{"compound": "Ga2PN", "space_group": "#46", "system": "ordered, space group C2", "method": "PBEsol", "mean atomic volume [Å3/atom]": 15}
{"compound": "La4N2O3", "space_group": "#187", "system": "P = 1.5 GPa", "method": "PET-OMat-S (machine-learned potential)", "mean atomic volume [Å3/atom]": 18}
{"compound": "Zr3W3C5", "space_group": "#8", "method": "PBEsol", "mean atomic volume [Å3/atom]": 12}
{"compound": "Cr3C2N", "space_group": "#189", "method": "SCAN", "remark": "doubtful", "mean atomic volume [Å3/atom]": 8}
{"compound": "Ti2WFe9", "space_group": "#160", "method": "PBE", "mean atomic volume [Å3/atom]": 12}
{"compound": "4H-SiC", "space_group": "P63mc", "system": "-3% biaxial strain in the (0001) plane", "method": "PET-OMAD-S+D3(BJ) (machine-learned potential)", "mean atomic volume [Å3/atom]": 10, "expt.": "unstrained SiC (R3m): volume 10.33 Å³/atom (diffraction)"}
{"compound": "Hg3Te2S", "space_group": "#139", "system": "P = 3 GPa", "method": "SevenNet-l3i5 (machine-learned potential)", "mean atomic volume [Å3/atom]": 26}
{"compound": "SnGe3O4", "space_group": "#6", "method": "rev-vdW-DF2", "mean atomic volume [Å3/atom]": 17}
{"compound": "cubic perovskite SrFeO3", "space_group": "Pm-3m", "method": "PBE", "mean atomic volume [Å3/atom]": 11}
{"compound": "GdCu8As2P3", "space_group": "#59", "method": "PBE+U", "mean atomic volume [Å3/atom]": 15}
{"compound": "Zr2NiAuIn", "space_group": "Cmmm", "method": "revPBE", "mean atomic volume [Å3/atom]": 19}
{"compound": "TaWMo2Se8", "space_group": "P3m1", "system": "+2% biaxial strain in the (0001) plane", "method": "GFN1-xTB (tight binding)", "mean atomic volume [Å3/atom]": 20}